Simulation summary

| Formula | Space group | System | Functional | Remark | Result | experiment |
|---|---|---|---|---|---|---|
| AgTi | P4/mmm, No. 123 | - | PET-OMAD-S (machine-learned potential) | - | volume 16 Å³ per atom | volume = 17.17 Å³/atom (diffraction) |
| tetrataenite (NiFe) | - | - | EAM (force field) | - | lowest optical phonon at the zone centre (negative if imaginary) 376.2 cm⁻¹ | - |
| NbGaBa<sub>2</sub>O<sub>6</sub> | P4/mmm, No. 123 | -0.8% uniaxial strain along [100] | r²SCAN | doubtful | hole mass (harmonic mean over directions) 1.503 m_e | - |
| MgSr<sub>2</sub>H<sub>6</sub> | P-3m1, No. 164 | +2% uniaxial strain along [11-20], other dimensions held | HSE06+BSE | - | refractive index at 589 nm with excitons 2.356 | - |
| TiMg<sub>6</sub>O<sub>8</sub> | Fm-3m, No. 225 | +2% uniaxial strain along [001], other dimensions held | r²SCAN | - | lowest optical phonon at the zone centre (negative if imaginary) 181.4 cm⁻¹ | - |
| Hf5Mo4 | P-3m1 | - | AM05 | - | volume 18 Å³ per atom | - |
| ZrPtSe<sub>3</sub>Te | Pm, No. 6 | -0.75% uniaxial strain along [001] | r2SCAN+rVV10 | - | lattice constant a 6.179 Å; lattice constant b 3.799 Å; lattice constant c 6.224 Å; density 7.399 g/cm³; mean distance to the nearest neighbour 2.586 Å; shortest distance from Pt to its first shell of neighbours 2.532 Å | - |
| ordered Sn<sub>0.25</sub>Si<sub>0.75</sub>SbS | P1, No. 1 | - | PET-OMat-S+D3(BJ) (machine-learned potential) | - | lowest optical phonon at the zone centre (negative if imaginary) 44.19 cm⁻¹ | - |